{"formula": "HfZrMoIr", "sg": "F-43m", "xc": "HSE", "formation enthalpy [eV per atom]": -0.64}
{"formula": "CsCdTlCl6", "sg": "P312", "xc": "HSE", "formation enthalpy [eV per atom]": -1.27}
{"formula": "BaCu2P2Sr", "sg": "P-3m1", "xc": "HSE", "formation enthalpy [eV per atom]": -0.90}
{"formula": "Cu3Y2Zn", "sg": "Cm", "xc": "optPBE-vdW", "remark": "doubtful: it includes the strain energy of another functional's geometry", "formation enthalpy [eV per atom]": -0.33}
{"formula": "Y2Zn", "sg": "I4/mcm", "xc": "DFT-LDA", "remark": "doubtful: it includes the strain energy of another functional's geometry", "formation enthalpy [eV per atom]": -0.10}
{"formula": "HfC2", "sg": "P6/mmm", "xc": "PET-OMAD-S (machine-learned potential)", "formation enthalpy [eV per atom]": 0.63}
{"formula": "In3N8Sc5", "sg": "Immm", "xc": "GGA-PBEsol", "formation enthalpy [eV per atom]": -1.18}
{"formula": "AgCdNaSiTe4", "sg": "I-4", "xc": "GGA-PBEsol", "formation enthalpy [eV per atom]": -0.29}
{"formula": "Na2Hg2TeSe", "sg": "C2/m", "xc": "PET-MAD-S 1.6 (machine-learned potential)", "formation enthalpy [eV per atom]": -0.66}
{"formula": "SSe2TeZn4", "sg": "I-4", "xc": "GAM", "remark": "doubtful: it includes the strain energy of another functional's geometry", "formation enthalpy [eV per atom]": -0.45}
{"formula": "ClF5Pb2", "sg": "I4mm", "xc": "optPBE-vdW", "formation enthalpy [eV per atom]": -2.00}
{"formula": "Ni2Ta", "sg": "Fd-3m", "xc": "r²SCAN", "formation enthalpy [eV per atom]": -0.21}
{"formula": "Heusler GeNi2Zn", "xc": "RPA@r2SCAN", "formation enthalpy [eV per atom]": -0.21}
{"formula": "GeSe2", "sg": "P3_121", "xc": "HSE", "formation enthalpy [eV per atom]": -0.21, "experiment": "GeSe2 (P21/c): formation enthalpy -102 kJ/mol (by combustion calorimetry in fluorine)"}
{"formula": "Ag3Pt2Sr", "sg": "P6/mmm", "xc": "r²SCAN", "formation enthalpy [eV per atom]": -0.33}
{"formula": "GaNi6Ta", "sg": "P4/mmm", "xc": "r2SCAN+rVV10", "formation enthalpy [eV per atom]": -0.35}